Calculated properties

## Cu4Nb4Mo3Se14 (R-3)
HSE06 results
computed bandgap energy: 0.72 eV

## SiC2H4F4 (P-1)
r²SCAN+rVV10 results
E_ST(h⁺): 0.39 eV
single-particle level of the hole polaron measured from the VBM: 0.97 eV
activation energy for hole hopping: 0.00 eV

## Ca₈Mn₁₅SiBP₁₅(010) (P1, #1)
r²SCAN results
E_surf: 0.89 J m-2

## Ga₄GeSb₂Te (I4̄2m, #121)
derived from HSE06, and from the study of doping limits (r²SCAN+rVV10, against HSE06's band edges) results
width of the Fermi-level window between the doping limits: 0.39 eV

## apatite-type Sr₅(AsO₄)₃Cl
r²SCAN results
magnetic moment per atom: 0.00 μ_B/atom

## NbW₂B(010) (Cmcm, #63)
r²SCAN results
E_surf: 3.40 J m-2

## Fe₂NiSi₃ (P2₁2₁2₁, #19), NM calculation
r²SCAN results
mass density: 6.57 g/cc
atomization energy per atom: 5.02 eV/atom

## Ba₂SrH₄Cl₂ (I4/mmm, #139)
an estimate of Ce³⁺'s light (r²SCAN+U ΔSCF and a learned potential's force constants, scaled to measurement) results
estimated Ce³⁺ 5d→4f emission energy: 1.70 eV

## KBaPtBi (Ama2, #40)
HSEsol results
E_form: -0.66 eV/atom

## B₃ON₂F (Pnma, #62)
r²SCAN results
r2SCAN electronic dielectric constant: 2.90

## Cu₃SCl₂ (Imm2, #44)
r²SCAN results
E_form: -0.50 eV/atom

## AgCo₂Se₄ (C2/m, #12)
r²SCAN+rVV10 results
V/N: 17.5 Å^3/atom

## Ho₃PON₄(101) (I4/mcm, #140)
r²SCAN+rVV10 results
remark: 4f levels left out
electron affinity χ from a semilocal functional: 2.78 eV
semilocal IP: 4.81 eV

## Cu2AgZn3 (Immm)
r²SCAN results
E_form: -0.05 eV/atom

## phenacite-type Li₂MoO₄
r²SCAN results
V/N: 13.4 Å^3/atom
experiment: volume = 13.49 Å³/atom (150 K, diffraction)

## Sc2ReSi2 (Immm)
r²SCAN results
bulk modulus B: 143 GPa

## Zn₂PtO₄(101̄) (P2₁/m, #11)
r²SCAN results
E_surf: 1.36 J m-2

## Mg₄InGa₇Te₁₆ (P4̄, #81)
HSE06 results
computed band gap with SOC: 1.06 eV

## Na₂Ca(CO₃)₂ (P4̄, #81)
r²SCAN results
computed bandgap energy: 5.01 eV

## WSi (P4/nmm), (001) surface
r²SCAN results
E_surf: 2.51 J m-2

## BaBAsO₅ (P3₁21, #152), carriers: electrons
HSE06 with spin-orbit coupling where it matters, over all directions results
electron band mass: 0.52 m_0

## HfRuTe (F4̄3m, #216)
r²SCAN results
mass density: 11.02 g/cc
energy relative to competing phases: 65 meV atom⁻¹
atomization energy per atom: 5.70 eV/atom

## CaTi₃SiN₂(001) (P4/nmm, #129)
r²SCAN results
vacuum work function: 2.55 eV

## Ca₃SbBO₃ (P6₃/mmc, #194), gap: HSE06
the Bethe-Salpeter equation (on r²SCAN's bands, from HSE06's gap) results
first optically allowed excitonic transition energy (using the HSE06 bandgap): 2.74 eV

## Sr4NiO6 (R-3c)
r²SCAN results
bulk modulus B: 102 GPa

## BiSeO4 (P-1)
HSE06+D3 results
V/N: 14.9 Å^3/atom

## Cu2NiSi (P-3m1)
r²SCAN results
magnetic moment per atom: 0.00 μ_B/atom

## Mg2PtO4 (I-42d), ion: Mn2+
a hybrid's calculation of manganese's light (HSE06 ΔSCF on r²SCAN+U's structure, scaled to measurement) results
photon energy of Mn(II) emission: 2.29 eV

## GeS₂ (P3̄m1, #164)
r²SCAN results
mass density: 3.64 g/cc
energy relative to competing phases: 140 meV atom⁻¹
atomization energy per atom: 3.50 eV/atom
experiment: GeS2 (phase not stated): density = 2.94 g/cm³ (287 K), cohesive energy = 3.63 eV per atom (heats of formation)

## NiScO₃ (P2₁/c, #14)
r²SCAN results
magnetic moment per atom: 0.20 μ_B/atom

## K₈Zn₄Ge₄O₁₅ (P2₁, #4)
r²SCAN results
mass density: 3.85 g/cc
energy relative to competing phases: 11 meV atom⁻¹
atomization energy per atom: 4.11 eV/atom

## Rb₆BaCa₄Zr₃O₁₄ (C2, #5)
r²SCAN results
magnetic moment per atom: 0.00 μ_B/atom